Simulation summary

formula  space group  case  theory  remark  result  expt.
monoclinic calcium carbide-III  -  -  PBEsol+D3  doubtful: it includes the strain energy of another functional's geometry  ΔE relative to I4/mmm -3.68 meV atom⁻¹  -
CuIn5Pd4  P3m1  biaxial ε_∥ = +1%, (0001) plane  DFT-PBEsol  -  average DOS within approximately ±0.2 eV of the Fermi level 0.431 states/eV per atom; total energy per atom referenced to zero strain 0.818 meV atom⁻¹; average of the two in-plane principal stresses (tension taken as positive) 0.819 GPa  -
strontium aluminate (SrAl2O4)  P2_1/m  -  SevenNet-l3i5+D3(BJ) (machine-learned potential)  -  Hill shear modulus 79.17 GPa; Young's modulus E in the Hill approximation 201.1 GPa; Hill-averaged Poisson ratio 0.270; polycrystalline longitudinal sound velocity 7.579 km/s; transverse wave speed c_T in a polycrystalline solid 4.256 km/s; Debye temperature derived from elastic moduli 631.0 K  -
C5FeO5  C2/c  at 1.5 GPa  HSE06+D3  -  electron band mass 3.13 m_0  -
Hf2MnNi2  Immm  -  DFT-r2SCAN  -  net spin moment 0.68 μB per atom  -
As4BeMgSi2  I-4  biaxial ε_∥ = -3%, (001) plane  DFT-r2SCAN  -  hole effective mass (harmonic mean over directions) 0.269 m_0; total energy per atom referenced to zero strain 14.61 meV atom⁻¹; average of the two in-plane principal stresses (tension taken as positive) -3.817 GPa  -
Al2As3Ga  P3m1  biaxial ε_∥ = +2.4%, (0001) plane  DFT-HSE06  -  theoretical bandgap energy 1.59 eV  -
BiInO3  Pna21  +2.25% biaxial strain in the (100) plane  PET-MAD-S 1.6 (machine-learned potential)  -  V/N 14.5 A^3/atom  unstrained BiInO3 (Pna21): volume 13.99 Å³/atom (diffraction)
carbon disulfide (CS2)  P4_2/mnm  biaxial ε_∥ = +0.75%, (001) plane  HSE06+D3  doubtful  hole effective mass (harmonic mean over directions) 1.164 m_0  -
ordered Sn1.5Ge3.5Pb  Cm  -  optB88-vdW  -  ΔE_f 0.16 eV per atom  -
C4H10F4GeS2  P21/c  at 4.5 GPa  PBEsol+D3(BJ)  doubtful  electron band mass 2.41 m_0  -
CdCu2SnTe4  Ama2  -  SevenNet-l3i5 (machine-learned potential)  -  lowest optical-branch frequency at the BZ center (negative for an imaginary mode) 30.79 cm^-1  -